DFT (r2SCAN) run on Cr1 Te3 Zn2 (Imm2) finished: density of states within about 0.2 eV of the Fermi level = 0.401 states/eV per atom, spin polarisation near the Fermi level = 100 %, largest spin moment on one atom = 3.784 μB
EAM (force field) run on cobalt monoaluminide (P213), (111) in-plane biaxial strain of +4.5% finished: volume = 11 Å³/atom
DFT-PBE run on WMoO6 (P4mm) (remark: doubtful: it includes the strain energy of another functional's geometry) finished: formation energy = -2.0 eV/atom
MACE-MPA-0 (machine-learned potential) run on B1 Co1 Fe1 (Ima2) finished: shear modulus (Hill average) = 150.3 GPa, Young's modulus (Hill average) = 372.9 GPa, Poisson's ratio (Hill average) = 0.240, longitudinal speed of sound in a polycrystal = 7.459 km/s, transverse speed of sound in a polycrystal = 4.360 km/s, elastic Debye temperature = 697.4 K
GFN1-xTB (tight binding) run on carbon (R-3m), ε_biax = +1.6% in the (0001) plane, all other strains zero (remark: without LO-TO splitting) finished: highest zone-center phonon frequency = 1405 cm-1; vs experiment: unstrained C (diamond, Fd-3m): highest zone-centre phonon 1333 cm⁻¹ (single crystal, confocal micro-Raman)
r²SCAN+rVV10 run on Cr1 Hf1 N2 (P-6m2) (remark: doubtful) finished: density of states within about 0.2 eV of the Fermi level = 0.339 states/eV per atom
r²SCAN0 run on Al1 In1 N4 Sc2 (Pmmm), (001) in-plane biaxial strain of -0.75% finished: calculated band gap = 3.0 eV
DFT-PBE run on wurtzite zinc monosulfide (P63mc), +1% strain applied along the [0001] axis finished: volume = 20 Å³/atom; vs experiment: unstrained ZnS (P63mc): volume 19.81 Å³/atom (diffraction)